Calculated properties

magnesium zinc oxide (MgZn2O3) in P3m1 | DFT (r2SCAN) | calculated width of the largest electronic gap close to E_F 1.726 eV | calculated E_gap (HOMO-LUMO) 1.726 eV; vs experiment: MgZn2O3 (alloy, P63mc): band gap = 3.99 eV (film, optical transmission)
Ta2O5 in Cmmm, (010) surface, 13.1 Å film | MACE-MPA-0 (machine-learned potential) | γ_surf 0.69 J/m²